DFT results

Pd3Cu3Sn2 in No. 160; PBEsol; density: 10.43 g/cm³; mean distance to the nearest neighbour: 2.610 Å; lattice constant a: 4.375 Å; lattice constant c: 21.54 Å; mean distance from the Pd site to its 14 nearest neighbours: 2.870 Å
LuNi5 in No. 191; PBE; formation energy: -0.32 eV per atom
GeSiO4 in P1, C2 order with 25% unlike pairs; HSE06@PBE; calculated band gap: 5.61 eV
monoclinic zirconia, (010)-plane biaxial strain: -0.8%; PBEsol (remark: doubtful); hole mass (harmonic mean over directions): 2.603 m_e
W2Mo2Se7Te in P3m1; PBE+D3(BJ); lattice constant a: 3.305 Å; lattice constant c: 25.77 Å; density: 8.444 g/cm³; mean distance to the nearest neighbour: 2.549 Å; shortest distance from W to its first shell of neighbours: 2.540 Å; longest distance from W to its first shell of neighbours: 2.541 Å
GeSc2Se2Te2, sheet; PBEsol; mean distance to the nearest neighbour: 2.714 Å; height between the outermost atoms: 10.59 Å; lattice constant a: 3.913 Å; mean distance from the Sc site to its 6 nearest neighbours: 2.835 Å
CdTeMoO6 in P-421m, +2% biaxial strain in the (001) plane; r2SCAN+rVV10; energy relative to the unstrained cell: 6.304 meV/atom; mean in-plane stress, positive in tension: 3.544 GPa
Zn3S2Se in No. 156; PET-OMAD-S (machine-learned potential); formation energy: -0.77 eV per atom
YSc2N3 in No. 63; r2SCAN; lowest optical phonon at the zone centre (negative if imaginary): 105.9 cm⁻¹
beta-tridymite SiO2 in P63/mmc, -1% uniaxial strain along [1-100]; Tersoff (force field); volume: 18.2 Å³ per atom; vs experiment: unstrained SiO2 (P63/mmc): volume 15.23 Å³/atom (diffraction)
GeBi2Ga2Se7 in P-3m1; PET-OMAD-S (machine-learned potential) (remark: doubtful: it includes the strain energy of another functional's geometry); formation energy: -0.33 eV per atom
alpha-tin selenide, (100)-plane biaxial strain: +2.4%; LDA; hole mass (harmonic mean over directions): 0.290 m_e; energy relative to the unstrained cell: 7.818 meV/atom; mean in-plane stress, positive in tension: 1.905 GPa; vs experiment: unstrained SnSe (Pnma): hole mass 0.35 m_e (photoemission)
LuNi2B2C in I4/mmm, +1% biaxial strain in the (110) plane; r2SCAN; calculated band gap: 0.00 eV; vs experiment: unstrained LuNi2B2C (I4/mmm): band gap 0 eV (a metal, no gap)
In3GaP4 in P-43m; MACE-MPA-0+D3(BJ) (machine-learned potential); volume: 24.5 Å³ per atom
half-Heusler YNiBi; SevenNet-l3i5 (machine-learned potential); volume: 22.8 Å³ per atom
KGdIr2S6 in P4/mmm; r2SCAN; density of states within about 0.2 eV of the Fermi level: 0.768 states/eV per atom; spin polarisation near the Fermi level: 2.76 %